According to vdW-DF2, a Pb dopant on a Si site in stishovite (SiO2) (1 out of 16) has a substitutional energy of 8.34 eV.
According to PET-OMat-S+D3(BJ) (machine-learned potential), an ultrathin sheet of S3 Se3 Ti1 Zr2 in Cm, no. 8 (number of layers: 2) has a cleaving energy of 0.45 J/m2.
According to BEEF-vdW, a sheet of HfSe5 in Cmcm (2 layers) (remark: doubtful) has a cleaving energy of 0.18 J/m2.
According to GGA-PBEsol, a neutral Au-on-Ca antisite in CaYAu2Ga4 in Amm2 (32-atom cell) has an electronic density of states near the Fermi level (within about 0.4 eV) of 0.317 states/eV per atom.
At the WC level, a Pb dopant on a Mn site in Al4 Mn3 O12 Y1 in Im-3, no. 204 (1 out of 6) (remark: not the ground state) shows a maximum local spin moment of 3.218 μ_B.
According to MACE-MPA-0 (machine-learned potential), a neutral Ni-on-Cu antisite defect (site 3 of 3) in Cu5 Ni1 Pt2 in Pbam, no. 55 (32-atom cell, chemical potentials of the pure elements) has a ΔEf of 0.17 eV.
According to r²SCAN, Br1 Cl2 Rb1 Sr1 in P4/mbm, no. 127 has an average volume per atom of 35.4 Å^3/atom.
According to r²SCAN, V substituting for Si in sillimanite (Al2SiO5) in Pnma (1 in 4) has a lattice constant a of 7.705 angstrom, a length of lattice vector b of 5.819 angstrom, a unit-cell parameter c of 7.567 angstrom, an average distance from the impurity site to the 4 nearest atoms of 1.770 angstrom and a lattice volume change on a per-atom basis of 2.135 %.
At the PET-OMat-S (machine-learned potential) level, Mo1 O8 V1 W2 in Cmmm, no. 65 (remark: doubtful: it relaxed to a cell whose proportions differ from the given one's by over 8%; without LO-TO splitting) shows a highest optical phonon frequency at Γ of 927 cm^-1.
At the SCAN+rVV10 level, Sb substituting for Te (site 2 of 5) in MgHg5SeTe5 in P1 (1 in 15) shows a theoretical HOMO-LUMO gap of 0.000 eV.
According to r²SCAN, Hf1 N8 Sc3 Ti4 in C2/m, no. 12 has an electronic density of states near the Fermi level (within about 0.4 eV) of 0.347 states/eV per atom and a formation energy referenced to the R-3m phases of Sc3Hf5N8 and Sc3Ti5N8 of 10.40 meV per atom.
At the SOGGA level, Mn2 N1 P1 Y1 in Cmcm, no. 63 shows an electronic density of states near the Fermi level (within about 0.2 eV) of 0.863 states/eV per atom, a spin polarization near the Fermi level of 19.61 % and a maximum local spin moment of 1.656 μ_B.
According to r²SCAN, a Sb dopant on a Ta site in Ba2 O6 Ru1 Ta1 in Fm-3m, no. 225 (1 out of 4) (remark: doubtful) has a substitutional energy of 6.59 eV.
According to TM, a Ti dopant on a Hf site in B4 Hf1 Y1 in P-3m1, no. 164 (1 out of 9) has an electronic density of states near the Fermi level (within about 0.4 eV) of 0.230 states/eV per atom.
According to HSEsol+SOC, a (100) surface slab of Sn1 Te5 (~11 Å thick, outermost Te replaced by S) has a theoretical electronic band gap of 0.00 eV.
At the r²SCAN level, a (100) surface slab of Ba1 Pd2 Sb2 (film thickness ~7 Å) shows an electronic density of states near the Fermi level (within about 0.2 eV) of 0.642 states/eV per atom.
At the r²SCAN level, a neutral missing In atom in In1 Ir2 Sc1 in Fm-3m, no. 225 (32-atom cell, chemical potentials of the pure elements) shows a ΔEf of 3.51 eV.
According to r²SCAN+SOC, the (100) surface of V4WRu in Cmmm (8.4 Å film) has a work function φ of 4.73 eV.
According to PBEsol+D3, an As dopant on a Te site (site 2 of 5) in S1 Sb4 Te5 in Pm, no. 6 (1 out of 20) (remark: doubtful: it includes the strain energy of another functional's geometry) has a substitutional energy of 0.69 eV.
When Cd1 Se4 Zn3 (alloy, F-43m) is measured, the band gap is 2.46 eV (film, 15 K, photoluminescence). At the DD-r²SCANH level, a Te dopant on a Se site (next to 2 Cd and 2 Zn) in Cd1 Se4 Zn3 in Amm2, no. 38 (1 out of 16) shows a theoretical largest energy gap near the Fermi level of 2.154 eV and a theoretical HOMO-LUMO gap of 2.154 eV.
In experiments on bulk Al1 Au1 (monoclinic B31, P21/m), the band gap is 0 eV (metallic, no gap). At the HSEsol level, the (0001) face of Al1 Au1 in P63/mcm, no. 193 (d_slab = 9.5 Å) shows a theoretical electronic band gap of 0.00 eV.
According to PET-MAD-S 1.6 (machine-learned potential), As1 Ir1 Zr1 in P-6m2, no. 187 (remark: without LO-TO splitting) has a highest optical phonon frequency at Γ of 229 cm^-1.
According to HSE, a Sr dopant on a K site in F6 K2 Na1 Zn1 in I4/m, no. 87 (1 out of 6) has a substitutional energy of -7.15 eV.
When undoped In2 S3 (β, I41/amd) is measured, the band gap is 2.0 eV (direct). At the HSE level, a Pt dopant on an In site in In2 S3 in R-3c, no. 167 (1 out of 12) shows a theoretical largest energy gap near the Fermi level of 1.495 eV and a theoretical HOMO-LUMO gap of 0.000 eV.